Compound	Space group	System	Theory	Remark	Result	measured
orthorhombic K2Li4BiSb	Pmm2	-	DFT-PBEsol	without LO-TO splitting	highest optical phonon frequency at Γ 385 cm^-1	-
rhombohedral Mg3Zn2S3Se2	R3m	-	DFT-PBEsol	without LO-TO splitting	highest optical phonon frequency at Γ 381 cm^-1	-
rhombohedral InAl3P2As2	R3m	+1% (0001) biaxial strain	PBEsol+D3(BJ)	-	E_strain 2.228 meV per atom; direction-averaged in-plane stress σ_ip (positive for tension) 1.607 GPa	-
Li2ZnGeTe2Se2	P1	-	PET-MAD-S 1.6 (machine-learned potential)	without LO-TO splitting	highest optical phonon frequency at Γ 358 cm^-1	-
InS	Pnnm	+1% biaxial strain in the (001) plane	r²SCAN+D3(BJ)	-	E_strain 1.427 meV per atom; direction-averaged in-plane stress σ_ip (positive for tension) 0.936 GPa	-
trigonal TiV2RuN4	P-3m1	-	DFT-r2SCAN	-	mass density 7.001 g/cm³; mean NN distance 2.068 Å; lattice parameter a 2.814 Å; cell length c 10.61 Å; average distance from the V site to its 6 nearest neighbors 2.054 Å	-
monoclinic BePb3Sn2Te6	C2/m	-	DFT-HSE06	doubtful	effective mass of electrons 0.17 m₀	-
cubic LaSrMg4	F-43m	-	MACE-MPA-0 (machine-learned potential)	-	enthalpy of formation -0.09 eV atom⁻¹	-
hexagonal SrPtAs	P-6m2	-	vdW-DF2	-	computed band gap 0.00 eV	SrPtAs (P63/mmc): band gap 0 eV (a metal, no gap)
tetragonal CoAg2SnSe4	I-4	-	TASK	not the ground state	maximum site-projected spin moment 2.363 μ_B	-
tetragonal NbVW	I4mm	-	SevenNet-l3i5 (machine-learned potential)	-	volume per atom 15.8 Å^3/atom	-
rhombohedral CdCN2	R-3m	-	DFT-HSE06	-	computed band gap 3.44 eV	-
hexagonal SrPtP	P-6m2	-	DFT-r2SCAN	-	lowest zone-center optical phonon frequency (negative if imaginary) 107.0 cm^-1	-
ZrTaAlC	P-6m2	-	MACE-MPA-0 (machine-learned potential)	-	second-order elastic constant C44 89.63 GPa; VRH Poisson's ratio 0.254; polycrystalline longitudinal elastic wave velocity v_l 5.681 km s⁻¹; isotropic aggregate V_S 3.261 km s⁻¹; Debye temperature derived from elastic moduli 430.9 K	-
SiH	R-3m	-	rev-vdW-DF2	-	volume per atom 16.0 Å^3/atom	SiH (P-3m1): volume 17.15 Å³/atom (diffraction)
YTi2N3	I4/mmm	-	DFT-PBEsol	-	computed band gap 0.00 eV	-